DFT results

Task: estimate the DFT (PBE) result for Cr3Ge in Pm-3n (on the lattice of Cr3Si).
Answer: theoretical VBM–CBM gap 0.00 eV
Experimentally, unstrained Cr3Ge (A15, Pm-3n) has a band gap of 0 eV (a metal, no gap).

Task: estimate the HSE06@PBE result for rutile HfO2.
Answer: theoretical VBM–CBM gap 5.82 eV
When HfO2 (phase not stated) is measured, the band gap is 5.8 eV.

Q: What does r2SCAN meta-GGA give for ordered Sc0.6Al0.4N in R-3m?
A: The theoretical VBM–CBM gap is 0.69 eV.

Q: What does Stillinger-Weber (force field) give for ordered Cd0.25Hg0.75Te in P-4m2 (remark: without LO-TO splitting)?
A: The highest phonon wavenumber at q = 0 (without LO–TO splitting) is 193 cm-1.

Task: estimate the PBE0 result for CsKO in F-43m (+1.6% biaxial strain in the (111) plane).
Answer: theoretical VBM–CBM gap 3.85 eV

Task: estimate the DFT (PBEsol) result for InGa3Al4N8 in Cm (+1% uniaxial strain along [001]).
Answer: average electron effective mass 0.23 m0

Task: estimate the DFT (PBEsol) result for hexagonal Ta5Si3 ((0001) biaxial strain, ε = +1%).
Answer: N(E) within ~0.4 eV of EF 0.648 states/eV per atom

Task: estimate the DFT (PBE) result for CuAu-I ordered In0.5Ga0.5As in P-4m2 ((001) biaxial strain, ε = -1.5%).
Answer: average volume per atom 26.2 A^3/atom

Task: estimate the DFT (PBE) result for CaMgNH in I41md ((100) biaxial strain, ε = -0.75%).
Answer: theoretical VBM–CBM gap 1.58 eV

Task: estimate the revPBE result for Mn6PbGaC2 in P4/mmm.
Answer: net magnetic moment μ 0.91 μ_B/atom

Q: What does DFT (PBE) give for La3YO6 in P3m1 (+0.5% biaxial strain in the (0001) plane) (remark: doubtful)?
A: The harmonic mean of the directional hole effective masses is 3.437 m0.

Q: What does r2SCAN meta-GGA give for wurtzite InSb?
A: The average volume per atom is 35.2 A^3/atom.
When InSb (F-43m) is measured, the volume is 33.85 Å³/atom (diffraction).

Task: estimate the DFT (PBE) result for GeSc2Se2Te2 in I-4m2 ((001) biaxial strain, ε = +1%).
Answer: average electron effective mass 0.50 m0

Task: estimate the r2SCAN meta-GGA result for Hf3Ni2Si3 in Cmcm ((001) biaxial strain, ε = +1.5%).
Answer: average volume per atom 15.4 A^3/atom
Experiment gives unstrained Hf3Ni2Si3 (Cmcm) a volume of 15.35 Å³/atom (diffraction).

Q: What does GW (G0W0@PBE) give for ordered Ga0.5Al0.5P0.5As0.5 in R3m?
A: The theoretical min. direct gap is 2.265 eV.

Task: estimate the bond-order (force field) result for CdZnTe2 in R3m (-3.6% biaxial strain in the (0001) plane, other dimensions held).
Answer: E_strain 23.85 meV per atom and average in-plane stress (tensile positive) -3.940 GPa